Computed values

Compound, Space group, Case, Theory, Remark, Top optical phonon [cm-1], measured
titanium orthosilicate, P2, -, MACE-MPA-0 (machine-learned potential), without LO-TO splitting, 1078, -
wurtzite GaN, P63mc, +3.6% biaxial strain in the (11-20) plane, PBEsol, without LO-TO splitting, 620, "unstrained GaN (P63mc): highest zone-centre phonon 692 cm⁻¹ (300 K, inelastic x-ray scattering)"
PbZnS2, R3m, -, PET-OMat-S (machine-learned potential), without LO-TO splitting, 293, -
Fe2PtMn9, P4/mmm, -, MACE-MPA-0 (machine-learned potential), without LO-TO splitting, 221, -
ZnSnPSb, I212121, -, MACE-MPA-0+D3(BJ) (machine-learned potential), without LO-TO splitting, 310, -
Sr2RuHfO6, P4/mmm, -, MACE-MPA-0 (machine-learned potential), without LO-TO splitting, 710, -
NiAs-type magnesium telluride, -, +2% biaxial strain in the (10-10) plane, revPBE, without LO-TO splitting, 283, -
ScIn2BN4, C2/m, -, MACE-MPA-0 (machine-learned potential), without LO-TO splitting, 644, -
AlOCl, Pmmn, -2% uniaxial strain along [100], MACE-MPA-0+D3(BJ) (machine-learned potential), without LO-TO splitting, 768, -
ordered CuAl0.5Ga0.5Se2, P-3m1, -, SevenNet-0 (machine-learned potential), without LO-TO splitting, 344, -
disilver selenide, Fm-3m, "+2.4% biaxial strain in the (001) plane, other dimensions held", PBE, without LO-TO splitting, 60, -
orthorhombic lanthanum dititanate, Cmc2_1, -1.5% biaxial strain in the (010) plane, SevenNet-l3i5+D3(BJ) (machine-learned potential), without LO-TO splitting, 796, -
YGaAlN3, P3m1, -, PBE, without LO-TO splitting, 643, -
AgAuBr2, P3m1, -, PET-OMat-S+D3(BJ) (machine-learned potential), without LO-TO splitting, 143, -
diantimony tritelluride, -, "ultrathin sheet, +1% biaxial strain in its plane", PBE, without LO-TO splitting, 166, -
germanium(II) sulfide, -, "ultrathin sheet, -0.5% biaxial strain in its plane", PBE, without LO-TO splitting, 333, -
ordered Sn0.25Ge0.75O2, P2, -1% uniaxial strain along [001], PBEsol, without LO-TO splitting, 771, -
Hg5ZnSSe5, Pm, -, Stillinger-Weber (force field), without LO-TO splitting, 400, -
ordered IrNiGe0.5Si1.5, Pm, -, PET-OMat-S (machine-learned potential), without LO-TO splitting, 407, -
ordered Sn0.5Ge0.5O2, Cmmm, -, rigid-ion Morse (force field), without LO-TO splitting, 917, -
Ta2CSi, R-3m, -, PET-OMAD-S (machine-learned potential), without LO-TO splitting, 681, -
tetradymite-type Sb2SeTe2, R-3m, -, PBE+D4, without LO-TO splitting, 181, "highest zone-centre phonon 168 cm⁻¹ (rhombohedral tetradymite-type, 300 K, polarised micro-Raman)"
4H-Ge, P63/mmc, -, r2SCAN, without LO-TO splitting, 300, "Ge (diamond, Fd-3m): highest zone-centre phonon 300.7 cm⁻¹ (single crystal, 298 K, Raman scattering)"
ZrMoN2, P-6m2, -0.5% biaxial strain in the (0001) plane, PET-OMAD-S (machine-learned potential), without LO-TO splitting, 583, -